Calculated properties

Calculations on V3Cr3Sb2 (space group R32) (at 20 GPa) with MS-PBEl yield an electronic DOS in a window of about ±0.2 eV centered on the Fermi energy of 0.693 states/eV per atom.

Calculations on ScNi5 (space group P6/mmm) with MACE-MPA-0 (machine-learned potential) yield a volume per atom of 13 Å^3/atom. When it is measured, the volume is 12.34 Å³/atom (diffraction).

With r2SCAN meta-GGA, we obtain for FeCo3Pt (space group P2_1/m) a magnetic moment of 1.7 μB/atom.

Calculations on Ni2AuZn (space group P4/mmm) (at 5 GPa) with HISS (remark: doubtful: the cell isn't fully relaxed) yield a volume per atom of 13 Å^3/atom.

With r2SCAN meta-GGA, we obtain for FeIn2SnO6 (space group R3) a largest single-site spin moment (m_max) of 3.655 Bohr magnetons.

Calculations on Mo2Ga3Si (space group Fdd2) with SevenNet-0 (machine-learned potential) (remark: doubtful: it relaxed to a cell whose proportions differ from the given one's by over 8%; without LO-TO splitting) yield a top zone-centre optical mode of 426 cm^-1.

Calculations on W2Ti3Hf2N7 (space group R3m) with r2SCAN+rVV10 yield a formation energy of -1.4 eV/atom.

With r2SCAN meta-GGA, we obtain for NiIn2O4 (space group Imma) a magnetic moment of 0.3 μB/atom.

With DFT (PBEsol), we obtain for MgTiZnGa (space group Pmmm) a lowest zone-center optical phonon frequency (negative if imaginary) of 127.3 cm^-1.

Calculations on LaCoIr (space group Imma) (at 10 GPa) with r2SCAN meta-GGA yield a lowest zone-center optical phonon frequency (negative if imaginary) of 71.84 cm^-1.

With optB88-vdW, we obtain for CH3Cl (space group Cmc21) a volume per atom of 11 Å^3/atom.

With r2SCAN meta-GGA, we obtain for Zn3CdGa2N2O4 (space group P1) (+0.75% strain applied along the [100] axis) a hole conductivity effective mass (directional harmonic mean) of 0.498 mₑ, an elastic strain energy of 0.442 meV/atom and a longitudinal stress in uniaxial tension (+) or compression (−) of 1.595 GPa.

With TM, we obtain for Cs3RhF6 (space group C2/m) (remark: doubtful: it includes the strain energy of another functional's geometry) a formation energy of -2.5 eV/atom.

With HSE06+D3, we obtain for C2HgN2 (space group I-42d) (shear strain of +3% between the [110] and [001] directions) a CBM effective mass of 1.34 mₑ.

Calculations on Ta2W6NbCo (space group Amm2) with r2SCAN+rVV10 yield a theoretical Eg of 0.0 eV.

Calculations on NaAu3ZrSe2S2 (space group Cmm2) with DFT (PBEsol) yield a bulk modulus B0 of 46 GPa.

Calculations on Mn2AlZn (space group P4/mmm) with DFT (PBEsol) yield an electronic DOS in a window of about ±0.2 eV centered on the Fermi energy of 0.590 states/eV per atom, a mean carrier speed at the Fermi energy of 2.716 10⁵ m/s, a spin polarization ratio near the Fermi energy of -57.87 %, a largest single-site spin moment (m_max) of 2.315 Bohr magnetons, a magnetocrystalline anisotropy energy E_MCA (positive favors an easy axis) of -0.028 meV/atom and a magnetocrystalline anisotropy energy density (positive for an easy axis) of -0.359 MJ/m³.

Calculations on Co2WSi3 (space group P-4m2) with PET-OMat-S (machine-learned potential) yield a lowest zone-center optical phonon frequency (negative if imaginary) of 193.1 cm^-1.

With PET-MAD-S 1.6 (machine-learned potential), we obtain for AuZn (space group P2_1/m) a Hill shear modulus of 21.16 GPa, a Young's modulus (Voigt–Reuss–Hill average) of 59.54 GPa, a Poisson's ratio (Hill) of 0.407, a vL (polycrystal) of 3.122 km/s, a S-wave velocity of the polycrystalline material of 1.237 km/s and a Debye characteristic temperature from elastic data of 166.5 K.

Calculations on Ni8CuAu3 (space group P-6m2) with LAK yield an electronic DOS in a window of about ±0.4 eV centered on the Fermi energy of 0.939 states/eV per atom, a spin polarization ratio near the Fermi energy of -68.94 % and a largest single-site spin moment (m_max) of 0.988 Bohr magnetons.

With r2SCAN meta-GGA, we obtain for Au2InBi2 (space group P6_3/mmc) (at 4 GPa) a length of lattice vector a of 4.663 Å, a c-axis lattice parameter of 13.32 Å, a density of 12.27 g/cm³, a ⟨dNN⟩ of 2.826 Å, a shortest In nearest-neighbour distance of 3.013 Å and a longest In bond length in the first coordination shell of 3.013 Å.

Calculations on Cs2TeCl4Br2 (space group I4/mmm) with HSE06 hybrid DFT yield a length of lattice vector a of 7.773 Å, a c-axis lattice parameter of 10.77 Å, a density of 3.546 g/cm³ and a ⟨dNN⟩ of 2.871 Å.

With DFT-LDA, we obtain for FeV2S4 (space group C2/m) (remark: doubtful: it includes the strain energy of another functional's geometry) a formation energy of -1.1 eV/atom.

Calculations on NpBr3 (space group P6_3/m) (under biaxial strain of +2.4% in the (0001) plane) with LDA+U yield a volume per atom of 29 Å^3/atom. As measured, unstrained NpBr3 (P63/m) has a volume of 29.73 Å³/atom (diffraction).